Relaxed structures from a DFT study of interstitial Cr in As2Se3 (P21/c)

They can include metastable forms and reference structures, such as a clean host or a free molecule. Learned potentials proposed many of the starting structures, and made any amorphous part.

A periodic cell (As24CrSe36, charge -4, net moment 4 μB), relaxed in HSE06 with forces of up to 0.11 eV/Å left:
61
Lattice="0 9.9959 0 0.1042 0 12.0943 12.9675 0 0.0064" pbc="T T T"
As 3.874 6.876 0.054
As 8.18 6.183 0.322
Se 8.833 8.357 1.116
Se 0.157 8.826 1.099
Se 4.476 8.901 1.17
Se 6.285 2.106 1.404
Se 1.596 2.18 1.359
As 9.708 4.521 1.377
Se 2.305 6.043 1.772
Se 10.62 1.242 1.892
Se 6.374 5.781 1.939
Se 11.62 5.787 1.934
As 6.011 7.988 2.796
As 1.71 8.123 2.801
As 10.2 8.255 3.057
As 9.068 2.472 3.202
As 0.318 2.859 3.24
As 4.942 3.014 3.179
Se 4.288 0.926 4.175
Se 0.085 0.735 4.333
Se 0.331 7.099 4.534
Se 4.53 7.096 4.5
Se 8.479 0.501 4.578
Se 8.892 6.92 4.585
Se 10.538 3.534 4.833
Se 6.584 3.69 4.811
Se 2.01 3.757 4.75
As 11.383 1.577 5.893
As 2.781 1.795 5.878
As 7.001 1.689 6.077
As 5.942 8.264 6.135
As 10.176 8.181 6.215
As 1.683 8.293 6.19
Se 10.875 6.122 7.201
Se 6.466 6.195 7.196
Se 2.368 6.259 7.194
Se 12.791 2.872 7.356
Se 4.221 3.062 7.353
Se 8.432 2.951 7.59
Se 4.402 9.209 7.702
Se 0.075 8.992 7.877
Se 8.668 9.001 7.905
As 12.502 6.814 8.82
As 3.993 7.038 8.849
As 11.208 2.084 9.016
As 7.894 6.988 9.016
As 2.785 2.548 9.247
As 7.25 1.944 9.486
Se 10.749 4.177 9.999
Se 2.754 4.698 10.145
Se 6.619 4.126 10.331
Se 6.481 8.08 10.49
Se 11.159 7.724 10.632
Se 2.582 8.083 10.559
Se 12.607 1.297 10.838
Se 4.22 1.409 10.846
Se 8.788 1.231 11.091
As 0.171 3.375 11.927
As 4.966 3.4 11.91
Cr 10.689 2.674 11.986
As 12.855 6.74 12.079

A periodic cell (As24CrSe36, charge +4, net moment 2 μB), relaxed in HSE06 with forces of up to 0.11 eV/Å left:
61
Lattice="0 9.9959 0 0.1042 0 12.0943 12.9675 0 0.0064" pbc="T T T"
As 12.493 6.788 0.103
As 8.121 6.809 0.152
As 3.725 6.888 0.162
Se 8.792 8.847 1.177
Se 0.228 8.83 1.273
Se 2 2.053 1.417
Se 3.894 8.982 1.372
Se 6.195 1.975 1.463
Se 10.568 2.001 1.461
Se 2.336 5.786 1.806
Se 11.005 6.001 1.835
Se 6.484 6.084 1.83
As 10.302 8.066 2.849
As 1.782 7.826 2.878
As 0.336 2.905 3.247
As 4.852 3.018 3.209
As 9.226 3.015 3.19
As 6.61 7.937 3.26
Se 12.899 0.767 4.227
Se 4.254 0.931 4.219
Se 8.64 0.947 4.241
Se 8.809 6.98 4.487
Se 0.361 7.02 4.652
Se 4.868 7.077 4.65
Se 10.945 3.73 4.766
Se 1.937 3.772 4.809
Se 6.412 3.813 4.857
As 11.404 1.684 5.911
As 2.673 1.751 5.851
As 7.09 1.795 5.909
As 1.75 8.261 6.231
As 10.223 8.269 6.202
As 6.047 8.386 6.346
Se 2.489 6.22 7.222
Se 10.882 6.186 7.169
Se 4.064 2.977 7.449
Se 6.523 6.275 7.351
Se 12.803 2.931 7.49
Se 8.477 2.972 7.534
Se 0.116 9.023 7.836
Se 8.79 9.055 7.945
Se 4.431 9.218 7.921
As 12.493 6.913 8.821
As 4.023 7.059 8.853
As 8.192 6.954 8.956
As 2.591 2.063 9.102
As 7.135 1.908 9.23
As 11.452 1.907 9.194
Se 2.119 4.119 10.219
Se 6.359 3.939 10.261
Se 10.996 3.97 10.277
Se 2.304 7.897 10.596
Se 11.192 7.943 10.605
Se 6.854 8.014 10.669
Se 4.152 1.121 10.789
Se 8.715 1.187 10.885
Se 13.013 1.173 11.028
As 9.347 3.22 11.925
As 0.64 3.293 11.944
As 4.883 3.133 11.983
Cr 2.225 9.99 12.047

A periodic cell (As24CrSe36, net moment 4 μB), relaxed in HSE06:
61
Lattice="0 9.9959 0 0.1042 0 12.0943 12.9675 0 0.0064" pbc="T T T"
Cr 2.161 9.993 0.005
As 12.435 6.582 0.106
As 3.865 6.638 0.231
As 8.071 6.734 0.171
Se 4.482 8.803 1.164
Se 8.75 8.774 1.19
Se 0.323 8.923 1.345
Se 2.032 2.211 1.364
Se 10.557 2.02 1.468
Se 6.233 2.133 1.472
Se 10.929 5.92 1.826
Se 2.346 5.898 1.934
Se 6.497 6.001 1.876
As 10.317 8.036 2.85
As 1.847 8.051 2.948
As 6.02 8.118 2.915
As 0.463 2.931 3.171
As 9.189 3.045 3.187
As 4.891 3.096 3.222
Se 12.895 0.826 4.18
Se 4.29 0.978 4.189
Se 8.598 0.956 4.212
Se 8.934 7.04 4.566
Se 0.367 7.067 4.6
Se 4.641 7.064 4.611
Se 1.997 3.758 4.827
Se 10.812 3.778 4.818
Se 6.462 3.836 4.896
As 2.72 1.735 5.866
As 11.398 1.728 5.876
As 7.077 1.782 5.913
As 10.319 8.205 6.201
As 1.71 8.254 6.24
As 6.001 8.26 6.234
Se 10.937 6.149 7.213
Se 2.434 6.229 7.274
Se 6.582 6.207 7.291
Se 4.063 2.922 7.506
Se 8.466 2.947 7.545
Se 12.757 2.925 7.499
Se 0.14 9.014 7.917
Se 8.8 9.036 7.9
Se 4.505 9.165 7.929
As 8.208 6.944 8.918
As 12.507 6.893 8.887
As 3.966 7.06 8.93
As 2.582 1.939 9.156
As 11.379 1.871 9.195
As 7.081 1.951 9.261
Se 10.899 3.986 10.236
Se 2.083 4.093 10.17
Se 6.472 4.069 10.284
Se 11.165 7.854 10.639
Se 6.841 7.967 10.641
Se 2.397 7.779 10.739
Se 4.105 1.066 10.759
Se 8.651 1.214 10.919
Se 12.914 1.185 10.946
As 9.325 3.255 11.941
As 0.564 3.352 11.871
As 4.966 3.407 12.004

A periodic cell (As24CrSe36, charge -2, net moment 2 μB), relaxed in HSE06:
61
Lattice="0 9.9959 0 0.1042 0 12.0943 12.9675 0 0.0064" pbc="T T T"
As 7.839 6.466 0.093
As 3.725 6.819 0.064
Se 8.746 8.493 1.06
Se 0.057 8.785 1.135
Se 4.29 8.864 1.154
As 9.427 4.487 1.302
Se 1.841 2.006 1.446
Se 6.322 2.109 1.434
Se 2.213 5.957 1.781
Se 10.763 1.292 1.882
Se 6.259 5.881 1.855
Se 11.249 5.87 1.956
As 1.633 8.035 2.819
As 5.858 8.04 2.799
As 10.218 7.966 2.853
As 9.208 2.598 3.135
As 0.478 2.85 3.224
As 4.998 3.013 3.237
Se 4.347 0.917 4.214
Se 0.13 0.777 4.381
Se 8.885 6.871 4.532
Se 0.269 7.019 4.547
Se 4.486 7.075 4.546
Se 8.654 0.525 4.674
Se 10.671 3.64 4.771
Se 6.671 3.68 4.826
Se 2.116 3.764 4.766
As 11.434 1.689 5.909
As 2.816 1.788 5.896
As 7.142 1.669 6.09
As 10.187 8.188 6.139
As 5.892 8.245 6.178
As 1.62 8.257 6.173
Se 10.84 6.132 7.19
Se 2.252 6.187 7.193
Se 6.498 6.177 7.204
Se 12.883 3.02 7.345
Se 4.243 3.014 7.431
Se 8.542 3.013 7.608
Se 8.647 9.012 7.813
Se 13.012 9.026 7.837
Se 4.363 9.094 7.829
As 12.451 6.868 8.802
As 3.811 6.941 8.854
As 8.008 6.975 8.917
As 11.359 2.248 9.046
As 2.79 2.254 9.206
As 7.416 2.029 9.518
Se 10.874 4.315 10.081
Se 2.351 4.393 10.104
Se 6.558 4.137 10.339
Se 6.654 8.055 10.548
Se 11.105 7.884 10.573
Se 2.415 7.997 10.556
Se 4.299 1.317 10.846
Se 12.739 1.364 10.868
Se 8.95 1.403 11.194
Cr 10.813 2.79 12.04
As 0.594 3.307 12.009
As 4.98 3.304 11.951
As 12.624 6.777 12.075

A periodic cell (As24CrSe36, charge -2, net moment 4 μB), relaxed in HSE06 with forces of up to 0.12 eV/Å left:
61
Lattice="0 9.9959 0 0.1042 0 12.0943 12.9675 0 0.0064" pbc="T T T"
As 3.853 6.861 0.05
As 8.039 6.221 0.266
Se 8.768 8.375 1.041
Se 0.163 8.881 1.125
Se 4.426 8.872 1.173
Se 1.872 2.089 1.402
Se 6.319 2.112 1.446
As 9.525 4.652 1.465
Se 2.287 6 1.757
Se 10.604 1.318 1.881
Se 6.255 5.776 1.888
Se 11.381 6.01 1.948
As 5.96 7.961 2.802
As 1.732 8.079 2.8
As 10.29 8.082 2.851
As 0.486 2.946 3.199
As 4.935 3.016 3.215
As 9.11 2.504 3.274
Se 4.276 0.936 4.227
Se 0.158 0.845 4.278
Se 8.998 6.908 4.508
Se 0.339 7.075 4.528
Se 4.513 7.064 4.522
Se 8.497 0.547 4.593
Se 10.649 3.584 4.831
Se 2.082 3.825 4.793
Se 6.548 3.695 4.865
As 11.505 1.658 5.919
As 2.729 1.81 5.894
As 7.003 1.689 6.097
As 5.961 8.24 6.109
As 10.252 8.21 6.159
As 1.69 8.264 6.186
Se 2.406 6.248 7.201
Se 6.525 6.2 7.176
Se 10.898 6.159 7.184
Se 12.877 2.959 7.417
Se 4.113 3.005 7.531
Se 8.444 2.959 7.577
Se 4.434 9.178 7.733
Se 8.701 9.032 7.805
Se 0.107 9.018 7.851
As 12.497 6.874 8.813
As 4.02 7.106 8.857
As 7.945 7.042 8.98
As 11.263 2.215 9.098
As 2.751 1.996 9.256
As 7.224 1.897 9.415
Se 10.754 4.306 10.039
Se 2.144 4.112 10.212
Se 6.533 4.068 10.297
Se 2.548 8.063 10.548
Se 6.503 8.117 10.452
Se 11.153 7.901 10.567
Se 4.31 1.24 10.908
Se 12.666 1.389 10.939
Se 8.771 1.144 10.966
As 4.993 3.287 11.936
As 0.606 3.369 11.929
Cr 10.42 2.802 12.005
As 12.733 6.877 12.057

A periodic cell (As24CrSe36, charge -4, net moment 4 μB), relaxed in HSE06 with forces of up to 0.12 eV/Å left:
61
Lattice="0 9.9959 0 0.1042 0 12.0943 12.9675 0 0.0064" pbc="T T T"
As 12.576 6.622 0.01
As 3.77 6.84 0.087
As 7.953 6.443 0.193
Se 8.707 8.545 1.132
Se 0.063 8.711 1.095
As 9.564 4.457 1.245
Se 4.339 8.901 1.167
Se 1.702 1.98 1.41
Se 6.328 2.098 1.417
Se 2.252 5.97 1.801
Se 10.786 1.263 1.907
Se 6.323 5.882 1.909
Se 11.436 5.724 1.957
As 1.618 8.055 2.804
As 5.9 8.061 2.813
As 10.119 8.258 3.022
As 9.219 2.619 3.07
As 0.357 2.751 3.214
As 5.005 3.013 3.211
Se 4.365 0.925 4.21
Se 0.079 0.694 4.416
Se 4.493 7.107 4.541
Se 8.823 6.924 4.572
Se 0.262 7.045 4.552
Se 8.617 0.507 4.674
Se 2.042 3.721 4.71
Se 10.633 3.627 4.772
Se 6.683 3.704 4.783
As 11.356 1.647 5.897
As 2.826 1.796 5.884
As 7.137 1.707 6.083
As 10.105 8.204 6.18
As 1.634 8.273 6.177
As 5.9 8.289 6.181
Se 10.815 6.137 7.197
Se 2.275 6.214 7.184
Se 6.459 6.192 7.212
Se 12.838 2.953 7.313
Se 4.272 3.083 7.338
Se 8.528 3.03 7.606
Se 4.345 9.169 7.753
Se 8.616 9.004 7.911
Se 13.012 8.989 7.869
As 12.43 6.821 8.828
As 3.861 6.913 8.86
As 11.314 2.166 9.013
As 7.954 6.943 8.959
As 2.828 2.548 9.201
As 7.376 2.018 9.5
Se 10.891 4.24 10.047
Se 2.683 4.706 10.11
Se 6.638 4.162 10.373
Se 11.087 7.751 10.634
Se 2.482 8.008 10.559
Se 6.599 7.989 10.591
Se 12.696 1.251 10.795
Se 4.269 1.426 10.806
Se 8.905 1.297 11.103
As 0.402 3.243 11.948
As 5.009 3.368 11.947
Cr 10.854 2.68 12.002

A periodic cell (As24CrSe36, charge +1, net moment 3 μB), relaxed in HSE06 with forces of up to 0.14 eV/Å left:
61
Lattice="0 9.9959 0 0.1042 0 12.0943 12.9675 0 0.0064" pbc="T T T"
Cr 2.159 0.011 0.02
As 12.505 6.75 0.125
As 3.801 6.623 0.206
As 8.089 6.748 0.176
Se 4.449 8.742 1.16
Se 8.741 8.793 1.195
Se 0.287 8.871 1.341
Se 2.002 2.18 1.396
Se 10.564 2.033 1.469
Se 6.217 2.068 1.472
Se 11.007 5.988 1.841
Se 2.292 5.871 1.899
Se 6.526 5.968 1.874
As 6.011 8.069 2.909
As 10.31 8.069 2.86
As 1.84 8.027 2.967
As 0.437 2.935 3.208
As 9.207 3.043 3.201
As 4.856 3.061 3.22
Se 12.907 0.813 4.191
Se 4.265 0.95 4.198
Se 8.611 0.953 4.215
Se 8.944 7.038 4.565
Se 0.359 7.062 4.616
Se 4.625 7.06 4.613
Se 1.993 3.762 4.838
Se 10.847 3.778 4.819
Se 6.427 3.823 4.876
As 2.701 1.731 5.87
As 11.402 1.721 5.887
As 7.076 1.78 5.9
As 10.326 8.207 6.202
As 1.723 8.262 6.233
As 5.999 8.27 6.223
Se 10.964 6.163 7.226
Se 2.441 6.236 7.269
Se 6.55 6.218 7.298
Se 4.066 2.935 7.488
Se 12.782 2.925 7.498
Se 8.457 2.95 7.539
Se 0.165 9.031 7.913
Se 8.788 9.029 7.889
Se 4.485 9.178 7.914
As 8.199 6.945 8.913
As 12.53 6.918 8.892
As 3.993 7.061 8.901
As 2.585 1.986 9.145
As 7.102 1.907 9.242
As 11.398 1.899 9.197
Se 10.888 4.005 10.229
Se 2.11 4.13 10.2
Se 6.382 3.973 10.257
Se 11.171 7.899 10.634
Se 6.842 7.953 10.646
Se 2.425 7.84 10.71
Se 4.161 1.148 10.789
Se 8.669 1.2 10.915
Se 12.948 1.236 10.946
As 9.328 3.244 11.935
As 0.601 3.38 11.899
As 4.885 3.208 11.979

A periodic cell (As24CrSe36, charge +3, net moment 3 μB), relaxed in DD-RSH-CAM:
61
Lattice="0 9.9959 0 0.1042 0 12.0943 12.9675 0 0.0064" pbc="T T T"
Cr 2.16 9.993 0.006
As 3.746 6.689 0.13
As 12.489 6.828 0.146
As 8.027 6.786 0.175
Se 4.326 8.821 1.036
Se 8.667 8.819 1.213
Se 0.254 8.839 1.336
Se 6.214 2.018 1.466
Se 10.579 2 1.484
Se 2.049 2.091 1.469
Se 6.368 6.046 1.816
Se 2.308 5.846 1.88
Se 10.997 6.047 1.862
As 5.909 8.111 2.892
As 10.237 8.099 2.874
As 1.825 7.909 2.99
As 4.868 3.048 3.216
As 9.255 3.05 3.208
As 0.361 2.936 3.277
Se 12.916 0.786 4.233
Se 4.256 0.951 4.205
Se 8.651 0.973 4.227
Se 0.345 7.014 4.644
Se 8.9 7.037 4.575
Se 4.592 7.073 4.603
Se 10.959 3.744 4.807
Se 1.957 3.771 4.854
Se 6.443 3.821 4.856
As 2.695 1.74 5.868
As 11.41 1.671 5.915
As 7.103 1.79 5.902
As 1.738 8.248 6.235
As 10.296 8.197 6.207
As 5.987 8.318 6.193
Se 2.476 6.217 7.25
Se 6.435 6.246 7.305
Se 10.955 6.167 7.256
Se 8.499 2.949 7.537
Se 12.806 2.915 7.506
Se 4.085 2.973 7.461
Se 0.176 9.036 7.898
Se 8.747 9.015 7.882
Se 4.483 9.204 7.877
As 4.073 7.053 8.825
As 8.142 6.941 8.903
As 12.531 6.941 8.895
As 2.604 2.079 9.115
As 7.162 1.887 9.237
As 11.487 1.879 9.216
Se 6.401 3.94 10.247
Se 2.12 4.143 10.222
Se 11.029 3.943 10.293
Se 2.379 7.901 10.635
Se 6.82 7.992 10.627
Se 11.185 7.971 10.644
Se 4.173 1.15 10.77
Se 8.732 1.169 10.899
Se 0.102 1.168 11.069
As 9.371 3.204 11.937
As 4.91 3.162 11.964
As 0.681 3.302 11.971

A periodic cell (As24CrSe36, charge +2, net moment 4 μB), relaxed in DD-RSH-CAM with forces of up to 0.11 eV/Å left:
61
Lattice="0 9.9959 0 0.1042 0 12.0943 12.9675 0 0.0064" pbc="T T T"
Cr 2.16 9.993 0.006
As 3.842 6.658 0.213
As 8.094 6.757 0.18
As 12.483 6.817 0.159
Se 4.5 8.745 1.156
Se 8.711 8.81 1.202
Se 0.204 8.832 1.323
Se 1.952 2.189 1.422
Se 6.203 2.016 1.467
Se 10.559 2.046 1.466
Se 2.311 5.871 1.911
Se 6.548 5.941 1.876
Se 10.991 6.026 1.876
As 6.035 8.033 2.912
As 10.268 8.093 2.881
As 1.808 7.956 2.967
As 0.384 2.976 3.246
As 4.849 3.044 3.208
As 9.212 3.065 3.196
Se 12.9 0.839 4.214
Se 4.233 0.943 4.184
Se 8.627 0.972 4.2
Se 0.349 7.033 4.636
Se 4.627 7.043 4.608
Se 8.933 7.037 4.589
Se 1.979 3.776 4.847
Se 10.857 3.783 4.822
Se 6.412 3.803 4.866
As 2.692 1.739 5.862
As 11.389 1.725 5.899
As 7.086 1.766 5.89
As 1.74 8.247 6.238
As 10.314 8.224 6.216
As 6.009 8.265 6.208
Se 10.984 6.189 7.245
Se 2.453 6.211 7.256
Se 6.544 6.21 7.288
Se 12.773 2.946 7.5
Se 4.082 2.954 7.465
Se 8.464 2.952 7.519
Se 0.198 9.042 7.917
Se 8.774 9.017 7.907
Se 4.497 9.147 7.896
As 8.186 6.927 8.918
As 12.549 6.944 8.904
As 4.046 7.012 8.86
As 2.624 2.031 9.133
As 7.13 1.895 9.227
As 11.363 1.956 9.195
Se 6.405 3.958 10.237
Se 10.848 4.043 10.236
Se 2.118 4.112 10.193
Se 6.839 7.947 10.647
Se 11.196 7.974 10.645
Se 2.478 7.8 10.686
Se 4.223 1.153 10.782
Se 8.687 1.188 10.908
Se 12.898 1.247 10.955
As 9.302 3.239 11.936
As 0.589 3.331 11.895
As 4.911 3.169 11.954

A periodic cell (As24CrSe36, charge +1, net moment 5 μB), relaxed in DD-RSH-CAM with forces of up to 0.11 eV/Å left:
61
Lattice="0 9.9959 0 0.1042 0 12.0943 12.9675 0 0.0064" pbc="T T T"
Cr 2.161 9.993 0.002
As 3.827 6.655 0.188
As 8.096 6.751 0.163
As 12.444 6.768 0.175
Se 4.457 8.738 1.158
Se 8.726 8.797 1.195
Se 0.129 8.793 1.286
Se 6.212 2.038 1.464
Se 10.569 2.053 1.477
Se 1.936 2.231 1.469
Se 2.282 5.907 1.896
Se 6.575 5.941 1.875
Se 10.927 5.971 1.88
As 1.732 7.99 2.932
As 6.019 8.031 2.894
As 10.277 8.061 2.876
As 9.182 3.05 3.196
As 0.447 3.079 3.248
As 4.854 3.056 3.204
Se 12.909 0.936 4.192
Se 4.242 0.954 4.178
Se 8.598 0.95 4.193
Se 0.314 7.03 4.626
Se 4.629 7.041 4.603
Se 8.925 7.04 4.597
Se 2.042 3.819 4.876
Se 6.426 3.8 4.864
Se 10.743 3.798 4.87
As 11.383 1.747 5.894
As 2.72 1.767 5.871
As 7.08 1.76 5.896
As 1.711 8.223 6.233
As 6.014 8.241 6.217
As 10.315 8.227 6.218
Se 2.39 6.171 7.227
Se 6.654 6.189 7.239
Se 10.973 6.185 7.248
Se 8.472 2.947 7.515
Se 12.768 2.947 7.507
Se 4.117 2.958 7.478
Se 0.189 9.035 7.926
Se 8.798 9.041 7.918
Se 4.489 9.055 7.918
As 3.985 6.911 8.855
As 8.215 6.939 8.912
As 12.544 6.933 8.906
As 7.12 1.928 9.237
As 2.699 1.999 9.171
As 11.378 1.958 9.218
Se 6.472 4.02 10.229
Se 10.824 4.05 10.234
Se 2.149 4.081 10.21
Se 2.495 7.758 10.633
Se 6.829 7.935 10.632
Se 11.185 7.949 10.645
Se 4.301 1.197 10.819
Se 8.671 1.188 10.916
Se 12.941 1.251 10.953
As 4.956 3.224 11.935
As 9.302 3.236 11.945
As 0.601 3.335 11.917

A periodic cell (As24CrSe36, net moment 4 μB), relaxed in DD-RSH-CAM with forces of up to 0.11 eV/Å left:
61
Lattice="0 9.9959 0 0.1042 0 12.0943 12.9675 0 0.0064" pbc="T T T"
Cr 2.16 9.994 0.005
As 12.531 6.708 0.125
As 3.778 6.55 0.195
As 8.076 6.74 0.171
Se 4.442 8.73 1.162
Se 8.763 8.777 1.19
Se 2.037 2.219 1.412
Se 0.281 8.866 1.385
Se 10.554 2.02 1.469
Se 6.224 2.138 1.477
Se 11.005 5.952 1.823
Se 2.268 5.838 1.872
Se 6.507 5.996 1.873
As 10.331 8.042 2.849
As 5.985 8.11 2.897
As 1.854 8.065 2.962
As 0.461 2.932 3.199
As 9.187 3.03 3.194
As 4.871 3.094 3.232
Se 12.912 0.814 4.191
Se 4.282 0.975 4.202
Se 8.592 0.958 4.244
Se 8.95 7.027 4.551
Se 0.373 7.061 4.602
Se 4.624 7.073 4.605
Se 1.994 3.766 4.844
Se 10.817 3.769 4.815
Se 6.448 3.85 4.892
As 2.713 1.737 5.876
As 11.397 1.724 5.889
As 7.053 1.8 5.922
As 10.349 8.189 6.183
As 1.716 8.253 6.227
As 6 8.265 6.219
Se 10.949 6.142 7.219
Se 2.439 6.226 7.261
Se 6.58 6.223 7.296
Se 4.057 2.928 7.5
Se 12.772 2.916 7.504
Se 8.448 2.961 7.558
Se 0.149 9.012 7.904
Se 8.806 9.022 7.862
Se 4.484 9.175 7.918
As 12.528 6.893 8.879
As 8.21 6.956 8.921
As 3.972 7.057 8.906
As 2.575 1.927 9.141
As 11.412 1.877 9.211
As 7.07 1.945 9.262
Se 10.891 3.991 10.236
Se 2.158 4.153 10.232
Se 6.394 4.034 10.288
Se 11.175 7.847 10.634
Se 6.844 7.967 10.645
Se 4.147 1.127 10.721
Se 2.392 7.773 10.692
Se 8.636 1.209 10.921
Se 12.955 1.26 10.946
As 9.325 3.247 11.94
As 0.647 3.443 11.91
As 4.868 3.279 11.987

A periodic cell (As24CrSe36, charge -1, net moment 3 μB), relaxed in DD-RSH-CAM:
61
Lattice="0 9.9959 0 0.1042 0 12.0943 12.9675 0 0.0064" pbc="T T T"
As 12.289 6.747 0.12
As 3.786 6.784 0.144
As 8.032 6.735 0.161
Se 0.023 8.796 1.129
Se 4.37 8.812 1.216
Se 8.668 8.781 1.189
Se 1.897 1.973 1.466
Se 6.295 1.974 1.481
Se 10.608 2.051 1.494
Se 2.228 5.94 1.819
Se 6.385 5.911 1.774
Se 10.852 5.938 1.865
As 1.602 8.045 2.778
As 5.985 8 2.86
As 10.127 7.983 2.952
As 4.92 2.983 3.196
As 0.556 3.084 3.159
As 9.258 3.188 3.166
Se 4.332 0.903 4.24
Se 12.801 1.039 4.185
Se 8.802 1.092 4.266
Se 8.587 6.895 4.373
Se 0.207 7.044 4.519
Se 4.588 7.09 4.636
Se 10.851 4.112 4.705
Se 2.155 3.79 4.819
Se 6.46 3.808 4.829
As 2.763 1.748 5.882
As 7.221 1.811 5.945
As 11.342 2.028 5.851
As 1.512 8.236 6.15
As 5.998 8.283 6.212
As 10.787 9.116 6.2
Cr 9.092 7.299 6.816
Se 2.177 6.24 7.237
Se 6.731 6.182 7.229
Se 11.061 5.79 7.297
Se 4.134 2.945 7.499
Se 12.937 2.868 7.512
Se 8.449 3.189 7.538
Se 9.015 9.67 7.619
Se 12.697 8.968 7.774
Se 4.455 9.041 7.908
As 12.364 6.774 8.927
As 3.799 6.952 8.877
As 8.238 6.541 9.095
As 2.788 1.909 9.23
As 11.441 1.987 9.192
As 7.142 2.055 9.246
Se 2.202 3.99 10.259
Se 10.875 4.061 10.281
Se 6.462 4.072 10.352
Se 6.917 7.933 10.543
Se 10.943 7.839 10.593
Se 2.466 7.942 10.611
Se 4.358 1.101 10.864
Se 12.965 1.141 10.855
Se 8.697 1.216 10.875
As 0.64 3.159 11.929
As 4.957 3.113 11.982
As 9.362 3.232 11.963

A periodic cell (As24CrSe36, charge -3, net moment 3 μB), relaxed in DD-RSH-CAM with forces of up to 0.12 eV/Å left:
61
Lattice="0 9.9959 0 0.1042 0 12.0943 12.9675 0 0.0064" pbc="T T T"
As 7.883 6.415 0.136
As 3.738 6.838 0.077
Se 8.787 8.466 1.065
Se 0.06 8.787 1.133
Se 4.29 8.905 1.151
Se 1.757 1.993 1.434
Se 6.335 2.114 1.41
As 9.45 4.503 1.36
Se 2.227 5.963 1.795
Se 10.724 1.195 1.937
Se 6.263 5.893 1.878
Se 11.276 5.867 1.992
As 1.641 8.047 2.817
As 5.854 8.066 2.789
As 10.258 7.983 2.876
As 9.195 2.55 3.136
As 0.413 2.775 3.239
As 5.011 3.011 3.21
Se 4.361 0.923 4.204
Se 0.107 0.715 4.426
Se 8.901 6.871 4.53
Se 4.48 7.099 4.528
Se 0.294 7.023 4.552
Se 8.616 0.514 4.682
Se 2.069 3.737 4.741
Se 10.639 3.6 4.783
Se 6.689 3.681 4.797
As 11.391 1.648 5.926
As 2.844 1.794 5.894
As 7.122 1.68 6.092
As 10.188 8.177 6.153
As 1.658 8.281 6.176
As 5.869 8.294 6.175
Se 10.855 6.119 7.191
Se 2.265 6.205 7.174
Se 6.466 6.2 7.187
Se 12.848 2.977 7.339
Se 4.291 3.081 7.35
Se 8.52 3.004 7.609
Se 8.654 8.992 7.832
Se 4.324 9.145 7.764
Se 13.028 8.996 7.854
As 12.472 6.824 8.812
As 3.828 6.879 8.866
As 7.977 6.95 8.917
As 11.33 2.221 9.054
As 2.832 2.516 9.191
As 7.35 1.997 9.496
Se 10.885 4.287 10.087
Se 2.618 4.67 10.106
Se 6.585 4.149 10.335
Se 2.441 7.999 10.549
Se 11.125 7.839 10.585
Se 6.64 8.019 10.553
Se 4.253 1.403 10.813
Se 12.724 1.341 10.86
Se 8.87 1.298 11.109
As 4.991 3.355 11.94
As 0.474 3.308 12.016
Cr 10.819 2.721 12.07
As 12.661 6.759 12.097

A periodic cell (As24CrSe36, charge -4, net moment 4 μB), relaxed in DD-RSH-CAM:
61
Lattice="0 9.9959 0 0.1042 0 12.0943 12.9675 0 0.0064" pbc="T T T"
As 3.869 6.883 0.057
As 8.154 6.205 0.333
Se 8.814 8.372 1.13
Se 0.148 8.823 1.101
Se 4.452 8.909 1.176
Se 6.287 2.108 1.401
Se 1.64 2.16 1.361
As 9.68 4.555 1.407
Se 2.302 6.045 1.776
Se 10.64 1.234 1.906
Se 6.34 5.802 1.94
Se 11.617 5.784 1.94
As 5.986 8.003 2.807
As 1.7 8.123 2.804
As 10.199 8.243 3.055
As 9.084 2.47 3.196
As 0.34 2.859 3.228
As 4.949 3.019 3.176
Se 4.291 0.935 4.178
Se 0.116 0.738 4.327
Se 0.326 7.1 4.538
Se 4.516 7.107 4.515
Se 8.483 0.499 4.586
Se 8.883 6.918 4.586
Se 2.017 3.767 4.748
Se 10.557 3.528 4.823
Se 6.59 3.696 4.803
As 11.405 1.573 5.883
As 2.781 1.804 5.876
As 7.008 1.695 6.069
As 5.94 8.262 6.148
As 10.168 8.181 6.211
As 1.677 8.293 6.195
Se 10.869 6.123 7.197
Se 6.462 6.191 7.202
Se 2.361 6.259 7.197
Se 12.807 2.879 7.344
Se 4.223 3.07 7.354
Se 8.437 2.949 7.586
Se 4.401 9.199 7.722
Se 0.067 8.992 7.877
Se 8.666 8.996 7.906
As 12.491 6.814 8.82
As 3.981 7.032 8.857
As 11.234 2.093 9.009
As 7.89 6.985 9.02
As 2.79 2.53 9.238
As 7.237 1.936 9.467
Se 10.773 4.186 9.98
Se 2.719 4.676 10.148
Se 6.617 4.121 10.327
Se 6.481 8.081 10.496
Se 11.152 7.723 10.635
Se 2.571 8.084 10.561
Se 12.638 1.297 10.832
Se 4.221 1.399 10.845
Se 8.769 1.186 11.045
As 0.245 3.357 11.925
As 4.968 3.393 11.903
Cr 10.672 2.683 11.988
As 12.845 6.74 12.08
